First-principles data

HSE12s run on PdCu2Sn2 (P-6m2) finished: V/N = 18.2 A^3/atom
GFN1-xTB (tight binding) run on TiSi3C4 (Amm2) finished: minimum optical phonon frequency ω_min at the Γ point (imaginary modes negative) = 161.8 1/cm
HSE run on Ir10CoNi (I4/mmm) (remark: doubtful) finished: formation energy referenced to the P4/mmm phases of Ir5Ni and Ir5Co = -25.76 meV atom⁻¹
PET-OMat-S (machine-learned potential) run on monoclinic In3N2As (Cm, monoclinic) finished: V/N = 19.7 A^3/atom
r²SCAN run on tetragonal BaMgTe2 (P4/mmm, tetragonal) finished: ρ = 4.710 g/cm³, average distance from each atom to its closest neighbor = 3.323 angstrom, average distance between Ba and its 6 nearest neighbours = 3.324 angstrom, average distance between Mg and its 6 nearest neighbours = 3.324 angstrom
r²SCAN run on orthorhombic GaAl2N3 (C222, orthorhombic) finished: bulk elastic modulus = 206 GPa
HISS run on monoclinic ordered HgS0.25Se0.75 (Pm, monoclinic) finished: computed band gap E_g = 0.34 eV
PET-OMat-S (machine-learned potential) run on trigonal La2Ag2SiGa (P3m1, trigonal) finished: minimum optical phonon frequency ω_min at the Γ point (imaginary modes negative) = 53.42 1/cm
PET-MAD-S 1.6 (machine-learned potential) run on cubic ZrRhAs (F-43m, cubic) finished: V/N = 18.8 A^3/atom
DFT-LDA run on tetragonal In2PbF4 (I4/mmm, tetragonal) finished: average electron effective mass = 0.26 m0
PET-MAD-S 1.6 (machine-learned potential) run on cubic Rb2SeF6 (Fm-3m, cubic) finished: V/N = 17.3 A^3/atom
DFT-LDA run on rhombohedral BiFeO3 (R3c), +2% biaxial strain in the (10-10) plane finished: largest local magnetic moment (spin contribution) = 3.849 μ_B [experiment: unstrained BiFeO3 (R3c): ordered moment 3.8 μB (for Fe, approximate)]
SevenNet-l3i5 (machine-learned potential) run on Zn2Sn2S3Se (Cm) (remark: doubtful: it relaxed to a cell whose proportions differ from the given one's by over 8%) finished: bulk elastic modulus = 15 GPa
HSE run on tetragonal NaAgS (P4/nmm, tetragonal) finished: computed direct gap E_g,dir = 1.271 eV
HSE run on orthorhombic CaLaPdZn2 (Imm2, orthorhombic), biaxially strained by +2.4% in the (100) plane finished: V/N = 23.8 A^3/atom
r²SCAN run on Ta4V3 (P6/mmm) finished: phonon-limited basal-plane resistivity at 300 K = 60.26 μΩ-cm, phonon-limited resistivity along the c axis at 300 K = 67.21 μΩ-cm, electron-phonon coupling constant λ = 0.588, electronic MFP λ_e (T = 300 K) = 2.135 nm
GGA-PBEsol run on hexagonal Hf2Ti2Al3 (P6/mmm, hexagonal) finished: bulk elastic modulus = 118 GPa
mBEEF run on orthorhombic ordered CsSnCl2.5I0.5 (Amm2, orthorhombic) finished: average electron effective mass = 0.24 m0
PET-OMat-S (machine-learned potential) run on tetragonal Hf3AgGa2 (P4/mmm, tetragonal) finished: V/N = 18.7 A^3/atom
SevenNet-l3i5 (machine-learned potential) run on D022 VNi3 (I4/mmm) finished: V/N = 11.1 A^3/atom [experiment: volume 11.14 Å³/atom (diffraction)]
HSE12 run on cubic LaSc3S4 (Pm-3m, cubic), biaxially strained by -0.75% in the (001) plane (remark: without LO-TO splitting) finished: maximum zone-center phonon frequency (no LO-TO splitting) = 404 1/cm
ωB97X run on Al3P2As (P3m1) finished: computed band gap E_g = 6.50 eV
GGA-PBEsol run on Cu3Au-type Ni3In, under uniaxial strain of +2.4% in the [001] direction, other dimensions fixed finished: net magnetic moment μ = 0.18 Bohr magnetons per atom
r²SCAN run on monoclinic strontium triarsenide (SrAs3) (C2/m, monoclinic) finished: computed band gap E_g = 0.53 eV